Computed values

PET-OMat-S (machine-learned potential) gives niobium chromium molybdenum nitride (NbCrMo₄N₆) in P3m1 a ΔHf of -0.56 eV per atom.
PBE gives NaVO2S in P4/mmm a ΔHf of -1.67 eV per atom.
SevenNet-l3i5 (machine-learned potential) gives BiInGa2O6 in R3 a ΔHf of -1.54 eV per atom.
revTPSS predicts that ordered Mg₀.₆₂₅Zn₀.₃₇₅S₀.₅Se₀.₅ in Cm (remark: doubtful: it includes the strain energy of another functional's geometry) has a ΔHf of -1.10 eV per atom.
PBEsol predicts that ordered Hf₀.₅Zr₀.₅O₂ in I4₁/a (remark: doubtful: it includes the strain energy of another functional's geometry) has a ΔHf of -3.58 eV per atom.
PBE predicts that PbSnPBi in R3m has a ΔHf of 0.22 eV per atom.
PET-MAD-S 1.6 (machine-learned potential) predicts that indium fluoride (InF₃) in Pm3̄m has a ΔHf of -2.80 eV per atom. Experiment gives InF3 (R-3c) a formation enthalpy of -1189 kJ/mol.
PET-MAD-S 1.6 (machine-learned potential) predicts that gold indium sulfide (AuIn₅S₈) in F4̄3m has a ΔHf of -0.70 eV per atom.
LDA predicts that ordered Zr₀.₅Ti₀.₅S₂ in P4̄m2 has a ΔHf of -1.37 eV per atom.
PBE predicts that scandium yttrium aluminum oxide (ScYAl₂O₆) in P3̄m1 has a ΔHf of -3.21 eV per atom.
MACE-MPA-0 (machine-learned potential) gives 3R-CaGe₂ in R3̄m a ΔHf of -0.49 eV per atom.
MACE-MPA-0 (machine-learned potential) predicts that a 2D sheet of In₃Ga₃S₂Se₄ has a ΔHf of -0.56 eV per atom.
PBEsol gives ordered HgS₀.₂Te₀.₈ in R3m (remark: doubtful: it includes the strain energy of another functional's geometry) a ΔHf of -0.10 eV per atom.
PBE gives sodium strontium tantalum oxide (NaSr₂Ta₃O₁₀) in P4/mmm a ΔHf of -2.85 eV per atom.
rVV10 gives ordered Sn₀.₅Ge₀.₅Te in Pmn2₁ a ΔHf of -0.17 eV per atom.
PBE+D3 gives InGa6As2Sb5 in R3m a ΔHf of -0.19 eV per atom.
PBE gives A15 Mo₃Ga a ΔHf of -0.16 eV per atom. Experimentally, it has a formation enthalpy of -66.4 kJ/mol, or -0.172 eV/atom (powder, high-temperature direct synthesis calorimetry).
PBE predicts that ordered Hg₀.₅Zn₀.₅S₀.₅Te₀.₅ in R3m has a ΔHf of -0.30 eV per atom.
revTPSS predicts that Sr3Co2Se5Cl2 in I4/mmm (remark: doubtful: it includes the strain energy of another functional's geometry) has a ΔHf of -1.24 eV per atom.
PBE+rVV10L gives chromium iron germanide (CrFeGe) in P6̄2m (remark: doubtful: it includes the strain energy of another functional's geometry) a ΔHf of 0.05 eV per atom.
revTPSS predicts that barium strontium cadmium oxide (BaSrCdO₃) in Imm2 (remark: doubtful: it includes the strain energy of another functional's geometry) has a ΔHf of -2.02 eV per atom.
MACE-MPA-0 (machine-learned potential) predicts that R-Nb₂O₅ has a ΔHf of -2.74 eV per atom. When Nb2O5 (phase not stated) is measured, the formation enthalpy is -1900 kJ/mol, or -2.8 eV/atom (298 K).
LAK gives hafnium zirconium nitride (Hf₅ZrN₆) in P3̄m1 (remark: doubtful: it includes the strain energy of another functional's geometry) a ΔHf of -1.81 eV per atom.
PBEsol gives ordered In₀.₅Ga₀.₅P₀.₂₅As₀.₇₅ in R3m a ΔHf of -0.24 eV per atom.
PET-OMat-S (machine-learned potential) predicts that lutetium samarium telluride (LuSmTe₂) in R3̄m has a ΔHf of -1.26 eV per atom.
PBEsol predicts that In₄Al₂P₃As₃ in Pmm2 has a ΔHf of -0.28 eV per atom.
PBEsol gives lead iron tin oxide (PbFe₂SnO₆) in Fm3̄m a ΔHf of -1.19 eV per atom.
PBE gives zinc sulfide (ZnS) in P6₃/mmc a ΔHf of -0.47 eV per atom. Experimentally, ZnS (cubic, F-43m) has a formation enthalpy of -1.063 eV/atom (298 K).
PBEsol predicts that gold indium tin antimonide (Au₂InSn₂Sb) in P4̄m2 has a ΔHf of -0.13 eV per atom.
PET-OMat-S (machine-learned potential) predicts that AuAgSn2 in Imm2 has a ΔHf of -0.10 eV per atom.
r2SCAN predicts that platinum gold indium germanide (PtAuIn₂Ge₂) in R3̄m (remark: doubtful: it includes the strain energy of another functional's geometry) has a ΔHf of -0.22 eV per atom.
PW91 predicts that HfMo2N3 in C2/m (C2/m order with 33% unlike pairs) (remark: doubtful: it includes the strain energy of another functional's geometry) has a ΔHf of -0.77 eV per atom.